Calculated properties

r2SCAN run on hexagonal CsRbV₂F₆ [P6̄m2, #187] finished: density ρ = 4.18 g/cm3, E_compound − E_competing phases = 45 meV per atom, cohesion energy = 4.64 eV atom⁻¹
r2SCAN run on rhombohedral TlFeO₂ [R32, #155] finished: E_form = -1.35 eV atom⁻¹
DD-RSH-CAM with spin-orbit coupling run on orthorhombic Ba₂HgP₂ [Cmc2₁, #36] finished: theoretical DD-RSH-CAM direct–fundamental gap difference Eg,dir − Eg = 0.00 eV
r2SCAN+rVV10 run on orthorhombic ScUS₃ [Cmcm, #63] finished: mean discharge potential against lithium with a lower cut-off of 0.05 V = 0.52 V, Li storage capacity down to 0.05 V = 424 mAh/g, relative volume change upon reaction with lithium down to 0.05 V = 73 %
r2SCAN run on TiFeSi [P-62m] finished: density ρ = 5.54 g/cm3, E_compound − E_competing phases = -31 meV per atom, cohesion energy = 5.32 eV atom⁻¹; vs measured: TiFeSi (ordered Fe2P-type superstructure, orthorhombic, Ima2): density 5.57 g/cm³ (directly measured density)
r2SCAN run on tetragonal Ir₉Si [P4/m, #83] finished: density ρ = 20.81 g/cm3, E_compound − E_competing phases = 124 meV per atom, cohesion energy = 6.92 eV atom⁻¹, density of states at the Fermi level = 0.83 per eV per atom
r2SCAN run on orthorhombic NaLiScF₅ [Cmc2₁, #36] finished: theoretical smallest direct gap = 7.39 eV
r2SCAN+rVV10 run on monoclinic AcHgN [C2/m, #12] finished: E_form = -0.77 eV atom⁻¹
r2SCAN run on orthorhombic Rh₂Ge [Pnma, #62] finished: volume per atom = 13.9 Å^3/atom; vs measured: volume 13.73 Å³/atom (diffraction)
r2SCAN run on tetragonal MoPt₂Al₇ [I4/mmm, #139] finished: site magnetic moment (max.) = 0.79 Bohr magnetons, volume magnetization μ0M = 0.00 T, modulus of the electron spin polarization P(EF) = 0.0 %, lowest energy among non-FM spin configurations, referenced to FM = -3 meV per magnetic atom
r2SCAN run on danburite (CaSi₂B₂O₈) finished: volume per atom = 10.5 Å^3/atom; vs measured: volume 10.46 Å³/atom (diffraction)
r2SCAN+U run on orthorhombic MnCrF₇ [Imma, #74] finished: magnetization M = 0.00 μB/atom
r2SCAN run on hexagonal Sm₃AgSiS₇ [P6₃, #173] finished: volume per atom = 21.5 Å^3/atom
r2SCAN run on MnNiAs [P63mc] finished: magnetization M = 1.35 μB/atom
r2SCAN run on rhombohedral RbTa(BO₃)₂ [R3̄m, #166] finished: theoretical VBM–CBM gap = 3.41 eV
r2SCAN+U run on cubic Cs₂PaUO₆ [Fm3̄m, #225] (remark: the magnetic order is undecided) finished: magnetization M = 0.10 μB/atom
PBE run on monoclinic HfWO₅ [C2/c, #15] finished: density ρ = 5.89 g/cm3, cohesion energy = 7.00 eV atom⁻¹
r2SCAN+rVV10 run on tetragonal NaInTe₂ [I4/mcm, #140] finished: E_form = -0.73 eV atom⁻¹
r2SCAN+rVV10 run on tetragonal CsNa₂TaSe₄ [I4̄2m, #121] finished: G-modulus = 7.3 GPa, tensile modulus = 20 GPa
r2SCAN+D4 run on monoclinic Al₂TaO₅F [C2/m, #12] finished: magnetization M = 0.00 μB/atom
r2SCAN+U run on monoclinic CdMnO₂ [C2/m, #12] finished: site magnetic moment (max.) = 4.28 Bohr magnetons, volume magnetization μ0M = 0.00 T, lowest energy among non-FM spin configurations, referenced to FM = -20 meV per magnetic atom
r2SCAN+rVV10 run on rhombohedral NaZn₄Sb₃ [R3̄m, #166] finished: magnetization M = 0.00 μB/atom
r2SCAN run on BaSc2OF6 [Amm2] finished: volume per atom = 13.9 Å^3/atom
r2SCAN run on Mg16NbAl12 [I-43m] finished: magnetization M = 0.00 μB/atom
PBE run on orthorhombic YRhAl [Pnma, #62] finished: theoretical VBM–CBM gap = 0.00 eV
r2SCAN run on tetragonal La₄NpN₅ [I4/mmm, #139] finished: volume per atom = 17.9 Å^3/atom
r2SCAN run on barite-type RbClO₄ finished: density ρ = 3.07 g/cm3, E_compound − E_competing phases = 18 meV per atom, cohesion energy = 2.98 eV atom⁻¹; vs measured: density 3.014 g/cm³ (orthorhombic, single crystal)
PBE run on monoclinic CsMn₃Te₄ [P2, #3] finished: magnetization M = 0.50 μB/atom
r2SCAN run on Ra2BaMoO6 [C2/m] finished: volume per atom = 17.5 Å^3/atom
r2SCAN run on Pd3Pb [Pm-3m] finished: G-modulus = 50 GPa, tensile modulus = 134 GPa
HSEsol run on BaCu2GeSe4 [P3221] finished: magnetization M = 0.00 μB/atom
r2SCAN+rVV10 run on ReSeBr3 [C2/m] finished: theoretical VBM–CBM gap = 0.16 eV